Calculated properties

Crystal & Symmetry & System & Theory & Remark & Result & observed \\
\hline
BaBiAlS4 & C2/m & - & GGA-PBEsol & doubtful & electron effective mass 0.37 mₑ & - \\
Ba3Y4O9 & R3 & +2% biaxial strain in the (10-10) plane & HLE17 & - & calculated lowest direct band-gap energy E_dir 4.793 eV & unstrained Ba3Y4O9 (R3): band gap 5.59 eV (powder, diffuse reflectance) \\
wurtzite-stannite Cu2CdSiS4 & - & at a pressure of 5 GPa & r²SCAN & - & calculated electronic band gap 1.68 eV & Cu2CdSiS4 (Pmn21) at ambient pressure: band gap 2.52 eV (powder, UV/Vis/NIR diffuse reflectance) \\
BaO4 & P2/m & - & r²SCAN+rVV10 & - & DOS within ~0.2 eV of E_F 0.647 states/eV per atom & - \\
MoCoB2 & Pnma & - & SG4 & - & DOS within ~0.4 eV of E_F 0.516 states/eV per atom & - \\
sodium trichloride (NaCl3) & R-3m & [1-100] axis strained by +1%, remaining dimensions unchanged & DSH & - & calculated electronic band gap 5.38 eV & - \\
BaCu2O2 & I41/amd & ε_biax = +1% in the (001) plane & GGA-PBEsol & doubtful & half-trace of the in-plane stress tensor (compression negative) 0.884 GPa & - \\
HfFeHg4 & F-43m & - & HSE06 & - & net spin moment 0.32 μB/atom & - \\
Sc5Pt4In & P4/mmm & - & r²SCAN+rVV10 & doubtful & DOS within ~0.2 eV of E_F 0.513 states/eV per atom & - \\
Si4GeSSe9 & Cm & - & r²SCAN+D3(BJ) & - & E_form -0.37 eV atom⁻¹ & - \\
Co3Pt2Pd2Ni & P-4m2 & - & MACE-MPA-0 (machine-learned potential) & without LO-TO splitting & highest-frequency Γ mode without LO–TO splitting 216 cm^-1 & - \\
Ba4AlInSn2Bi2 & Pm & - & PET-OMAD-S (machine-learned potential) & without LO-TO splitting & highest-frequency Γ mode without LO–TO splitting 242 cm^-1 & - \\
Al2Cu & I41/amd & - & r²SCAN & - & DOS within ~0.2 eV of E_F 0.311 states/eV per atom; ΔE (vs. I4/mcm phase) 67.90 meV atom⁻¹ & - \\
TiPt2Al & P4/mmm & ε_biax = -2% in the (001) plane & rev-vdW-DF2 & doubtful & total energy per atom referenced to zero strain 7.045 meV atom⁻¹ & - \\
MgYNO & Pca21 & same cell size and shape as MgLaNO & GGA-PBEsol & doubtful & hole effective mass (harmonic mean over directions) 0.811 mₑ & - \\
Ba2VInAl2S8 & P-42m & - & B1WC & - & net spin moment 0.14 μB/atom & - \\